Measurements on Na3AgO2 (Ibam) find a volume of 14.74 Å³/atom (diffraction).
Q: What does PBEsol give for rhombohedral Na₃AgO₂ (R-3m, no. 166)?
A: The atomic volume is 20 Å³ per atom.